Calculated properties

Crystal & Space group & System & Theory & Remark & Result & experiment \\
\hline
C₂₀H₂₀S₂ & P1̄, #2 & at 2 GPa & PET-MAD-S 1.6+D3(BJ) (machine-learned potential) & - & volume 8 Å³ per atom & C20H20S2 (P-1) at ambient pressure: volume = 10.03 Å³/atom (300 K, diffraction) \\
C₄Cl₄S₃ & P1̄, #2 & - & HSE06+D3 & - & theoretical smallest direct gap 3.345 eV & - \\
ReFe2Si & Fm-3m & - & PET-OMat-S (machine-learned potential) & - & longitudinal speed of sound in a polycrystal 5.638 km/s; transverse speed of sound in a polycrystal 2.514 km/s; elastic Debye temperature 368.5 K & - \\
Al5N4P & I-4m2 & - & MACE-MPA-0 (machine-learned potential) & - & volume 12 Å³ per atom & - \\
trirutile V₂WO₆ & - & -1.5% uniaxial strain along [100] & DFT (PBEsol) & - & theoretical band gap 0.0 eV & - \\
SnZnY & P6₃/mmc, #194 & +1% biaxial strain in the (0001) plane, other dimensions held & DFT (PBEsol) & - & density of states within about 0.2 eV of the Fermi level 0.468 states/eV per atom; energy relative to the unstrained cell 2.769 meV/atom; mean in-plane stress, positive in tension 1.866 GPa & - \\
Ga₂Rh & Fm3̄m, #225 & - & PET-OMat-S (machine-learned potential) & - & shear modulus (Hill average) 11.46 GPa; Young's modulus (Hill average) 33.20 GPa; elastic constant C11 120.4 GPa; elastic constant C12 101.6 GPa; elastic constant C44 13.10 GPa; Poisson's ratio (Hill average) 0.449 & - \\
Sn₂WS₄Se₂ & C2/m, #12 & - & rVV10 & - & density 5.545 g/cm³; mean distance to the nearest neighbour 2.547 Å; lattice constant a 13.49 Å; lattice constant b 3.635 Å; lattice constant c 8.759 Å; β of the conventional cell 99.41 ° & - \\
Cu₃P₂ & P4₂/nmc, #137 & - & r2SCAN meta-GGA & - & density of states within about 0.4 eV of the Fermi level 0.491 states/eV per atom & - \\
ordered Sn₁.₅Si₁.₅N₄ & C2, #5 & - & evGW@r2SCAN & - & theoretical smallest direct gap 3.328 eV & - \\
WUB₄ & Cmmm, #65 & +2% biaxial strain in the (001) plane & DFT (PBEsol) & - & volume 10 Å³ per atom & - \\
CO₂ & Pbcn, #60 & - & HSE06+D3 & doubtful: two programs disagree under rVV10 & lattice constant a 4.861 Å; lattice constant b 6.431 Å & - \\
In₄Ag₃Ni₅ & P3m1, #156 & +4.5% uniaxial strain along [11-20], other dimensions held & MACE-MPA-0 (machine-learned potential) & - & energy relative to the unstrained cell 15.30 meV/atom; uniaxial stress, positive in tension 6.379 GPa & - \\
La2NiSb & Pnma & - & PBEsol+DMFT & - & largest lasting moment of a d shell in the paramagnet 0.066 μB; largest instantaneous moment of a d shell 1.024 μB; mass enhancement of the quasiparticles 1.090 & - \\
Hg6S5Se & P31m & on the lattice of Cd6S5Se & B3PW91 & - & theoretical band gap 0.7 eV & - \\
Ag₄SeO₅ & I4/m, #87 & - & r2SCAN meta-GGA & - & density of states within about 0.2 eV of the Fermi level 0.416 states/eV per atom & - \\
Zn₂Si₂PSb₂As & C2, #5 & - & r2SCAN meta-GGA & - & volume 24 Å³ per atom & - \\
PtHfGe & Pnma, #62 & - & r2SCAN meta-GGA & - & bulk modulus 190 GPa & - \\
CBrN & R3m, #160 & - & r2SCAN+rVV10 & doubtful & electron effective mass 1.01 electron masses & - \\
AlZnZr₂ & P4/mmm, #123 & - & DFT-LDA & - & bulk modulus 121 GPa & - \\
Co₈W₂NbTa & P3m1, #156 & - & PET-OMat-S (machine-learned potential) & - & elastic constant C44 75.89 GPa; Poisson's ratio (Hill average) 0.306; longitudinal speed of sound in a polycrystal 5.327 km/s; transverse speed of sound in a polycrystal 2.816 km/s; elastic Debye temperature 405.6 K & - \\
Sn₂RbKO₃ & R3̄m, #166 & - & DFT (PBEsol) & - & electron effective mass 0.26 electron masses & - \\
NbHf₃O₈ & P4̄m2, #115 & -1.5% biaxial strain in the (001) plane & rev-vdW-DF2 & doubtful: the average over energy may be far from the value at the Fermi level itself, and can even change the other way & density of states within about 0.4 eV of the Fermi level 0.320 states/eV per atom & - \\
Ge₃Si₂C & P3m1, #156 & +1.5% shear strain between [11-20] and [0001] & GFN1-xTB (tight binding) & - & density of states within about 0.2 eV of the Fermi level 0.064 states/eV per atom; energy relative to the unstrained cell 0.338 meV/atom; shear stress 0.371 GPa & - \\
MnSn₂Se₃S₃ & Cm, #8 & - & PBEsol+DMFT & - & largest lasting moment of a d shell in the paramagnet 3.415 μB; largest instantaneous moment of a d shell 3.622 μB & - \\
CuOsSc₂ & P4/mmm, #123 & - & HSE06 hybrid DFT & - & bulk modulus 110 GPa & - \\
PbTaY & P4/nmm, #129 & on the lattice of YTaGe & DFT (PBEsol) & - & density of states within about 0.2 eV of the Fermi level 0.840 states/eV per atom & - \\
TaTi5Fe2 & P-4m2 & - & r2SCAN meta-GGA & - & volume 15 Å³ per atom & - \\
E-phase NiTiSi & - & +2.4% shear strain between [010] and [001] & DFT (PBEsol) & - & theoretical band gap 0.0 eV & - \\
GdTe₂ & P4/nmm, #129 & - & WC & doubtful & density of states within about 0.2 eV of the Fermi level 0.653 states/eV per atom & - \\
GaScYN₃ & Imm2, #44 & at 10 GPa & DFT-LDA & - & theoretical band gap 0.8 eV & - \\
Ni₃Mn₂CoFe₆ & P4mm, #99 & on the lattice of Fe6CoPt2Ni3 & r2SCAN meta-GGA & - & theoretical band gap 0.0 eV & - \\